DFT results

crystal	symmetry	case	experiment	theory	remark	result
K2BaMoWO8	R3m, #160	-	-	GGA-PBEsol	-	mean atomic volume 17.0 Å³/atom
InAlP2	P3m1, #156	uniaxial strain ε = -2.25% along [0001]	Al0.5In0.5P (alloy, F-43m): smallest direct gap = 2.69 eV (film, 5 K)	GW (G₀W₀@r2SCAN)	-	calculated band-gap energy 2.41 eV
Mg5ZnO6	P-3m1, #164	at a pressure of 10 GPa	-	DSH	-	calculated lowest direct band-gap energy E_dir 7.554 eV
CdZn2Se3	Imm2, #44	-	-	Stillinger-Weber (force field)	-	mean atomic volume 24.3 Å³/atom
NaTlSSe	I212121, #24	-	-	r²SCAN	-	directional harmonic mean hole mass ⟨1/m_h*⟩⁻¹ 0.551 m_e
Ti4SnC2Se	P-6m2, #187	-	-	MACE-MPA-0 (machine-learned potential)	-	formation energy -0.92 eV per atom
YLuTa2O8	C2, #5	-	-	GGA-PBEsol	-	incompressibility 168 GPa
NaNCO	R3m, #160	-	formation enthalpy = -405 kJ/mol, or -1.05 eV/atom (298.15 K, critically evaluated thermochemical data)	HSE	-	formation energy -0.99 eV per atom
PdSbAs	Pmn21, #31	under biaxial strain of +1.6% in the (001) plane, other dimensions fixed	-	LDA	-	density of states within about 0.2 eV of the Fermi energy 0.404 states/eV per atom; energy difference ΔE with respect to the unstrained lattice 8.083 meV/atom; mean biaxial stress (tension positive) 3.857 GPa
Ca3AsIBr2	P4/mmm, #123	-	-	r²SCAN	without LO-TO splitting	highest Γ-point phonon frequency 209 cm^-1
Y4InAl	P-6m2, #187	-	-	TM	-	formation energy -0.37 eV per atom
ScAl2	P6/mmm, #191	-	-	SCAN	-	density of states within about 0.2 eV of the Fermi energy 0.361 states/eV per atom; Fermi velocity averaged over the Fermi surface 5.938 10⁵ m/s
In2GaP2Bi	Cm, #8	-	-	GGA-PBEsol	-	mean atomic volume 26.9 Å³/atom
Sc3AlO	Pm-3m, #221	-	-	MACE-MPA-0 (machine-learned potential)	-	modulus of rigidity (Hill average) 63.36 GPa; aggregate Young's modulus Y (VRH) 154.1 GPa; c11 157.4 GPa; c12 57.08 GPa; c44 74.07 GPa; isotropic Poisson ratio (VRH) 0.216
MgSc2Zr	P4/mmm, #123	-	-	SOGGA	-	mean atomic volume 22.8 Å³/atom
SnHf2SiO8	C2/m, #12	-	-	GGA-PBEsol	-	formation energy -2.79 eV per atom
indium(III) oxide (In2O3)	P63/mmc, #194	-	In2O3 (cubic, Ia-3): band gap = 2.8 eV	HSE	-	calculated band-gap energy 2.21 eV
Y3OsZn2	P4/mmm, #123	-	-	GGA-PBEsol	-	mean atomic volume 20.9 Å³/atom
TlIn4Br5	Immm, #71	-	-	PET-MAD-S 1.6 (machine-learned potential)	-	formation energy -0.86 eV per atom
In2Al3As2Sb3	R3m, #160	-	-	LDA	-	mean atomic volume 28.0 Å³/atom
SrPt5	P6/mmm, #191	-	-	HSEsol	-	frequency of the lowest Γ-point optical mode (negative values denote imaginary frequencies) 64.19 cm^-1
CaAu2AgZn2	P-3m1	-1% biaxial strain in the (0001) plane	-	BEEF-vdW	doubtful	energy difference ΔE with respect to the unstrained lattice 1.339 meV/atom
AgGaSSe	I212121, #24	-	-	PET-OMat-S (machine-learned potential)	-	mean atomic volume 23.9 Å³/atom
LiLaNBr	R3m	-	-	AM05	-	mean atomic volume 21.7 Å³/atom
Hf2AlC	R-3m	-	-	r²SCAN	-	resistivity ρ at 300 K 17.3 uOhm cm
NaLiZnS2	P3m1	-	-	GGA-PBEsol	-	highest Γ-point phonon frequency of the simulation cell 456.3 cm^-1
Ba4SnSiO8	Pm, #6	-	-	r²SCAN	doubtful	directional harmonic mean hole mass ⟨1/m_h*⟩⁻¹ 4.962 m_e
Ba2LuO3Br	P4/nmm, #129	-	-	PBEsol+D3(BJ)	-	calculated band-gap energy 3.44 eV
wurtzite AlAs	P63mc	-2.4% uniaxial strain along [0001]	unstrained AlAs (F-43m): smallest direct gap = 2.9 eV (300 K)	RS-DDH	-	calculated lowest direct band-gap energy E_dir 2.158 eV
Zr3Sn2S5Se5	P3m1, #156	-	-	HSE06+D3(BJ)	-	calculated lowest direct band-gap energy E_dir 1.633 eV; directional harmonic mean hole mass ⟨1/m_h*⟩⁻¹ 0.284 m_e
La2SbSe	P4/mmm, #123	-	-	LDA+SOC	-	density of states within about 0.2 eV of the Fermi energy 0.430 states/eV per atom; Fermi velocity averaged over the Fermi surface 6.058 10⁵ m/s
HfThBr8	I-4m2, #119	-	-	r²SCAN	without LO-TO splitting	highest Γ-point phonon frequency 218 cm^-1